Mg₂Al₂S₅ (P3̄m1) by optB86b-vdW → energy of formation -1.33 eV per atom
Tl₈SeS₇O₂₄F₈ (Cm) by HSE06 → energy of formation -1.44 eV per atom
tetragonal BaO2 (I4/mmm) by PBE0 → volume 16.5 Å³ per atom [observed: volume 16.52 Å³/atom (diffraction)]
CaIr₂O₆ (P3̄1m), (101̄1) surface by r²SCAN → surface energy 1.06 J/m²
VNiB (Cmcm), (111) surface by RPBE → adsorption energy of CO by RPBE -1.52 eV
Sc4Ni3Ru (P4/mmm) by r²SCAN → net moment 0.00 μB per atom
K₂Ta₄O₁₁ (R3̄c), vacancy on the O sublattice by r²SCAN, against HSE06's band edges → defect's deepest level, from the nearer band edge 1.00 eV
Hf₇W(P₂O₇)₈ (P1) by r²SCAN (remark: the magnetic order is undecided) → net moment 0.03 μB per atom
chalcopyrite MgGeAs₂, (103) surface by PBEsol → surface energy 0.69 J/m²
ZnCoSi₂O₆ (C2/c), ion: Cu, by: interstitial, directions: 1 by a learned potential (on structures that it relaxed and DFT didn't) → migration barrier for interstitial Cu along the easiest path, by a learned potential 0.414 eV
CaInCrSe₄ (Imma) by r²SCAN → bulk modulus 57 GPa
CdAlSbSe (R3m), substitutional In impurity at the Cd site by a hydrogen-like model (on r²SCAN's band mass) (remark: a hydrogen-like estimate) → defect's donor level by HSE06, below the conduction-band bottom 0.02 eV, defect's deepest level by HSE06, from the nearer band edge 0.02 eV
SrSc2Pt3 (Pnma), (102) surface by r²SCAN (remark: on (102), S next to Sr, H to Pt) → energy of H2S's fragments side by side in r2SCAN -2.50 eV
NaTlNiF₆ (P3̄1c), (0001) surface by r²SCAN → ionization potential 6.20 eV
Y₄C₇ (P2₁/c), H at an interstitial site by the study of a defect (r²SCAN, against HSE06's band edges) → defect's formation energy in mid-gap, under the growth that favours it -0.09 eV
GeTe₂ (P3̄m1) by vdW-DF-cx → net moment 0.00 μB per atom